Simulation summary

We ran DFT (PBEsol) on cubic Mo4GaSe8 (-1.6% (001) biaxial strain) (remark: doubtful: the smearing may have much effect on the result) and found that its magnetic moment is 0.06 μB per atom.
We ran rSCAN on Mn2PtNi5 in P4/mmm and found that its magnetic moment is 1.37 μB per atom.
Measurements on unstrained CrSBr (orthorhombic layered van der Waals, Pmmn) find a saturation moment per atom of 0.9167 μB (single crystal, in a saturating field, magnetization). We ran LDA (VWN) on CrSBr in Pmmn (-1.6% uniaxial deformation along [001]) and found that its magnetic moment is 1.00 μB per atom.
We ran DFT-LDA on Fe3Co4Pt5 in Pmmm and found that its magnetic moment is 1.45 μB per atom.
When a 2D form of CuCl2 (in-plane uniaxial ε = +3%, ⊥ shortest lattice translation) is calculated with HSE06 hybrid DFT (remark: doubtful), the magnetic moment is 0.33 μB per atom.
When Ta4Cr2N3 in C2/m is calculated with DFT (PBEsol), the magnetic moment is 0.21 μB per atom.
As measured, FeCr2S4 (Fd-3m) has a saturation moment per atom of 0.214 μB (spinel). When spinel FeCr2S4 is calculated with r2SCAN meta-GGA, the magnetic moment is 0.29 μB per atom.
We ran DFT-LDA on NiO in P4/nmm (on the lattice of SnO) and found that its magnetic moment is 0.50 μB per atom.
When Pd3Co3GeSi2 in P-6 is calculated with DFT (PBEsol), the magnetic moment is 0.19 μB per atom.
We ran DFT (PBE) on VO2 in P42nm (remark: not the ground state) and found that its magnetic moment is 0.00 μB per atom.
We ran DFT (PBEsol) on Mn2FeTe3 in R-3c and found that its magnetic moment is 1.31 μB per atom.
We ran WC on BaPbRu2O6 in Imm2 and found that its magnetic moment is 0.35 μB per atom.